DFT results

1. Mn3FeAl4 in P4/mmm, no. 123: MS-B86bl (remark: doubtful: it relaxed to a cell whose proportions differ from the given one's by over 8%) density of states N(E) averaged over approximately EF ± 0.2 eV 0.466 states/eV per atom, DOS spin polarization near EF -37.33 %, maximum site-projected spin moment 2.586 μB
2. cesium peroxide in Immm, no. 71: DFT-LDA average volume per atom 24 Å3/atom; vs experiment: volume = 26.11 Å³/atom (diffraction)
3. VPt3 in Fmmm, no. 69: PET-OMat-S (machine-learned potential) average volume per atom 15 Å3/atom; vs experiment: VPt3 (Pm-3m): volume = 14.49 Å³/atom (diffraction)
4. Ca2RuZn6 in P-3m1, no. 164: GGA-PBEsol room-temperature resistivity 35 μΩ cm
5. Sr3V2O6 in I4/mmm, no. 139: GGA-PBEsol (remark: doubtful; without LO-TO splitting) top zone-centre optical mode 584 cm-1
6. sodalite-type zinc oxide: TASK calculated smallest direct gap 2.540 eV; vs experiment: ZnO (P63mc): band gap = 3.37 eV (powder, 10 K, photoluminescence)
7. ScCo3B in Pm-3m, no. 221: MACE-MPA-0 (machine-learned potential) average volume per atom 12 Å3/atom
8. Ag2Zn2AlGaTe6 in P1, at 1.5 GPa: PET-MAD-S 1.6 (machine-learned potential) lowest zone-centre optic mode frequency (negative when imaginary) 31.18 cm-1
9. VTiMo2Te8 in Pmm2, no. 25: DFT-LDA density of states N(E) averaged over approximately EF ± 0.4 eV 0.724 states/eV per atom, DOS spin polarization near EF -1.48 %, maximum site-projected spin moment 0.159 μB
10. In3GaPAs3 in P3m1, no. 156: HSE formation energy -0.4 eV atom⁻¹
11. KNaSrSn in F-43m, no. 216: GGA-PBEsol orientationally averaged effective hole mass (harmonic average) 0.284 m0, VRH shear modulus G 13.36 GPa, E_VRH 32.82 GPa, C11 33.99 GPa, C12 13.19 GPa
12. ScCuTe2 in R3m: GGA-PBEsol formation energy -0.8 eV atom⁻¹